At the LDA level, NbRuNiSi2 (I-4m2) shows a volume per atom of 13 Å3/atom. At the LDA level, TaRhW2 (P4/mmm) shows a volume per atom of 15 Å3/atom. At the PBE+D3(BJ) level, rhombohedral antimony (R-3m) (-0.5% uniaxial strain parallel to [1-100]) shows a volume per atom of 30 Å3/atom. In experiments on unstrained Sb (R-3m), the volume is 30.14 Å³/atom (diffraction). At the GGA-PBE level, zinc blende cadmium sulphide shows a volume per atom of 26 Å3/atom. Experimentally, it has a volume of 24.81 Å³/atom (diffraction). According to LDA, ordered Sc0.5Al0.5N (C2/m) has a volume per atom of 11 Å3/atom. According to PET-OMat-S (machine-learned potential), NbRuRhAl (P4mm) has a volume per atom of 15 Å3/atom. According to PET-OMAD-S (machine-learned potential), zinc-blende ZnS (F-43m) (-3% biaxial strain in the (001) plane) has a volume per atom of 19 Å3/atom. As measured, unstrained ZnS (F-43m) has a volume of 19.09 Å³/atom (diffraction). According to GGA-PBEsol, rock salt calcium selenide (-3% isotropic strain within the (001) plane) has a volume per atom of 24 Å3/atom. At the PET-OMAD-S (machine-learned potential) level, BeHgS2 (P-4m2) shows a volume per atom of 19 Å3/atom. According to GGA-PBEsol, ordered Rb0.25K0.75I (Pm-3m) has a volume per atom of 45 Å3/atom. According to PET-OMat-S (machine-learned potential), TaLuS2 (P-6m2) has a volume per atom of 21 Å3/atom. According to PET-MAD-S 1.6 (machine-learned potential), cadmium diarsenide (CdAs2) (I4122) (under 1 GPa) has a volume per atom of 25 Å3/atom. According to PET-MAD-S 1.6 (machine-learned potential), Ta2NbCN2 (P-6m2) has a volume per atom of 11 Å3/atom. According to PET-OMAD-S (machine-learned potential), HfTaCN (P4/mmm) has a volume per atom of 11 Å3/atom. At the PET-MAD-S 1.6 (machine-learned potential) level, ScInN2 (P-4m2) (-0.5% biaxial strain in the (001) plane) shows a volume per atom of 15 Å3/atom. According to GGA-PBEsol, NaCl-type barium sulfide has a volume per atom of 32 Å3/atom. As measured, it has a volume of 32.58 Å³/atom (diffraction). According to GGA-PBEsol, ordered Si0.5Ge0.5 (P-6m2) has a volume per atom of 21 Å3/atom. At the PET-MAD-S 1.6 (machine-learned potential) level, O3-NaRhO2 (+2% isotropic strain within the (0001) plane) shows a volume per atom of 11 Å3/atom. In experiments on unstrained NaRhO2 (R-3m), the volume is 10.75 Å³/atom (diffraction). At the r²SCAN level, shandite-type Ni3Sn2S2 (R-3m) (at 7.5 GPa) shows a volume per atom of 15 Å3/atom. In the lab, Ni3Sn2S2 (R-3m) at ambient pressure shows a volume of 16.19 Å³/atom (diffraction). At the SevenNet-0+D3(BJ) (machine-learned potential) level, B1 calcium telluride (under 0.5 GPa) shows a volume per atom of 31 Å3/atom. When CaTe (Fm-3m) at ambient pressure is measured, the volume is 31.93 Å³/atom (diffraction). At the GFN1-xTB (tight binding) level, zinc-blende BP (F-43m) shows a volume per atom of 12 Å3/atom. Measurements on BP (F-43m) find a volume of 11.77 Å³/atom (diffraction). According to EAM (force field), delta-Al3Ni2 (under 4 GPa) has a volume per atom of 13 Å3/atom. At the GGA-PBE level, B11 ZrAg (P4/nmm) shows a volume per atom of 20 Å3/atom. Experiment gives it a volume of 19.85 Å³/atom (diffraction). According to GGA-PBEsol, tetragonal rutile tin dioxide has a volume per atom of 12 Å3/atom. Measurements on SnO2 (P42/mnm) find a volume of 11.91 Å³/atom (diffraction). At the LDA level, K2PdBr4 (P4/mmm) (+1% uniaxial strain along [001]) shows a volume per atom of 30 Å3/atom. Experiment gives unstrained K2PdBr4 (P4/mmm) a volume of 33.79 Å³/atom (diffraction). At the PET-OMAD-S (machine-learned potential) level, Rb4Cl3F (Pm-3m) shows a volume per atom of 33 Å3/atom. According to LDA, ordered Ba0.5Sr0.5O (P4/mmm) has a volume per atom of 18 Å3/atom. According to GGA-PBEsol, Pd (Fm-3m) has a volume per atom of 15 Å3/atom. Experimentally, Pd (Fm-3m) has a volume of 14.75 Å³/atom (diffraction). According to PET-OMAD-S (machine-learned potential), KInTe2 (I4/mcm) has a volume per atom of 33 Å3/atom. In the lab, it shows a volume of 33.78 Å³/atom (296 K, diffraction). According to PET-MAD-S 1.6 (machine-learned potential), β-lithium aluminide (Fd-3m) (under 5 GPa) has a volume per atom of 14 Å3/atom. At the r²SCAN level, inverse perovskite Sc3InC shows a volume per atom of 19 Å3/atom. At the LDA level, B1 strontium telluride (-1.2% isotropic strain within the (110) plane) shows a volume per atom of 35 Å3/atom.